Computed values

AuNiPd2Sn4 (space group P-3m1, no. 164) / r2SCAN meta-GGA / volume 19.9 Å³/atom
Hg4S3SnTe2 (space group R3m, no. 160) / rev-vdW-DF2 / volume 24.5 Å³/atom
CuInSe3SnTe (space group P1, no. 1) / DFT (PBEsol) / volume 27.2 Å³/atom
AgAs4AuLi2 (space group P1, no. 1) / PET-MAD-S 1.6 (machine-learned potential) / volume 20.7 Å³/atom
chalcopyrite CdGeP2 (space group I-42d) / MACE-MPA-0 (machine-learned potential) / volume 23.2 Å³/atom; vs experiment: volume = 22.15 Å³/atom (diffraction)
PtPd8 (space group I4/mmm) / SOGGA11 / volume 15.2 Å³/atom
B2BaPt2 (space group I4/mmm, no. 139) / DFT (PBEsol) / volume 17.3 Å³/atom
BrHILu (space group P-3m1, no. 164), ordered P-3m1 structure with 25% unlike-atom pairs / HSE06+D3 / volume 24.0 Å³/atom
AlP5Y4 (space group I4/m, no. 87) / DFT (PBEsol) / volume 21.0 Å³/atom
Cd5HgSe4Te2 (space group P3m1, no. 156) / r2SCAN meta-GGA / volume 31.1 Å³/atom
Al3As2BSb2 (space group Cmm2, no. 35) / DFT (PBEsol) / volume 23.2 Å³/atom
B4Nb3Ti (space group Pmm2, no. 25) / DFT (PBEsol) / volume 11.0 Å³/atom
CsKUBr6 (space group F-43m), +1.5% biaxial strain in the (111) plane / SevenNet-l3i5 (machine-learned potential) / volume 41.2 Å³/atom
LiPtTaZn (space group F-43m, no. 216) / DFT (PBEsol) / volume 14.2 Å³/atom
Ag6Au (space group R-3m, no. 166), under an applied pressure of 7.5 GPa / EAM (force field) / volume 16.3 Å³/atom
Mo4Ti3 (space group I4/mmm, no. 139), (001) in-plane biaxial strain of -1.6% / EAM (force field) / volume 16.1 Å³/atom